crystal & space group & case & method & remark & result & lab value \\
\hline
cubic BaZrO3 & Pm-3m & - & vdW-DF3-opt1 & - & highest zone-centre vibration of the computed cell 803.0 cm⁻¹ & - \\
Ag$_2$SnPbBr$_6$ & Cm & (001) in-plane biaxial strain of -1% & r2SCAN meta-GGA & - & lowest optical phonon at the zone centre (negative if imaginary) 16.33 cm⁻¹; mean electronic relative permittivity 4.059; long-wavelength refractive index (mean over directions) 2.015 & - \\
h-gallium telluride & - & -2.4% strain applied along the [1$\bar{1}$00] axis & r2SCAN meta-GGA & - & calculated smallest direct gap 1.392 eV & GaTe (P63/mmc): smallest direct gap = 1.45 eV (film, optical transmission) \\
copper gallium sulfide & R$\bar{3}$m & - & SCAN & - & mean electron effective mass 0.31 electron masses & CuGaS2 (I-42d): electron mass = 0.13 m_e (phase-shift-difference) \\
CaInBi$_2$ & C2/m & - & DFT (PBEsol) & - & lattice constant a 6.928 Å; lattice constant b 6.996 Å; lattice constant c 4.686 Å; density 8.377 g/cm³; mean distance to the nearest neighbour 3.392 Å; mean distance from Ca to its 12 nearest neighbours 3.426 Å & - \\
CuAl3 & Pmmn & - & vdW-DF-C09 & - & calculated band gap 0.0 eV & - \\
L12 VPt$_3$ & - & +1% strain applied along the [111] axis & HSE06 hybrid DFT & - & volume 15 Å³ per atom & unstrained VPt3 (Pm-3m): volume = 14.59 Å³/atom (diffraction) \\
double perovskite Ba$_2$HoSbO$_6$ & - & - & OFR2 & not the ground state & volume 15 Å³ per atom & - \\